[PET-OMat-S (machine-learned potential)] ordered RuGe0.25Si0.75 (R3, No. 146): elastic stiffness constant C44 = 74.43 GPa
[PBEsol] half-Heusler TiNiGe (F-43m): elastic stiffness constant C44 = 99.92 GPa, ν (Hill average) = 0.262, longitudinal wave velocity of the polycrystalline aggregate = 6.421 km/s, transverse elastic wave velocity in the polycrystal = 3.644 km/s, Debye temperature ΘD from the average sound velocity = 493.9 K
[MACE-MPA-0 (machine-learned potential)] ordered Ga0.5In0.5As0.5Sb0.5 (R3m, No. 160): elastic stiffness constant C44 = 19.08 GPa, ν (Hill average) = 0.297, estimated Vickers hardness (empirical correlation) = 3.364 GPa, longitudinal wave velocity of the polycrystalline aggregate = 3.810 km/s, transverse elastic wave velocity in the polycrystal = 2.046 km/s, Debye temperature ΘD from the average sound velocity = 219.5 K
[GFN1-xTB (tight binding)] SnPb4Se5 (I4/mmm, No. 139): elastic stiffness constant C44 = 15.91 GPa
[r2SCAN] NbP (I41md): elastic stiffness constant C44 = 108.3 GPa, ν (Hill average) = 0.256, longitudinal wave velocity of the polycrystalline aggregate = 7.333 km/s, transverse elastic wave velocity in the polycrystal = 4.199 km/s, Debye temperature ΘD from the average sound velocity = 551.5 K [expt.: C44 109 GPa (tetragonal non-centrosymmetric, single crystal, 77 K, ultrasound pulse-echo)]
[SevenNet-0 (machine-learned potential)] PbZrSr2O6 (P4mm, No. 99): elastic stiffness constant C44 = 17.73 GPa, ν (Hill average) = 0.345, longitudinal wave velocity of the polycrystalline aggregate = 4.985 km/s, transverse elastic wave velocity in the polycrystal = 2.422 km/s, Debye temperature ΘD from the average sound velocity = 325.4 K
[PET-OMat-S+D3(BJ) (machine-learned potential)] ordered In0.5Ga0.5S (P63mc, No. 186): elastic stiffness constant C44 = 8.23 GPa, ν (Hill average) = 0.282
[MACE-MPA-0 (machine-learned potential)] NbHfCN (P4/mmm, No. 123): elastic stiffness constant C44 = 123.3 GPa, ν (Hill average) = 0.272, longitudinal wave velocity of the polycrystalline aggregate = 7.026 km/s, transverse elastic wave velocity in the polycrystal = 3.934 km/s, Debye temperature ΘD from the average sound velocity = 577.3 K